First-principles data

Experiment gives unstrained SiO2 (P42/mnm) an optical gap of 8.75 eV (single crystal, 290 K, optical absorption threshold).
Task: estimate the HSE06 result for SiO2 (P21/c) (-1% biaxial strain in the (001) plane).
Answer: computed E_g (direct) 7.530 eV

Task: estimate the r2SCAN result for ordered HfGe0.5Si0.5O4 (#82) (+1% biaxial strain in the (001) plane).
Answer: computed E_g (direct) 5.186 eV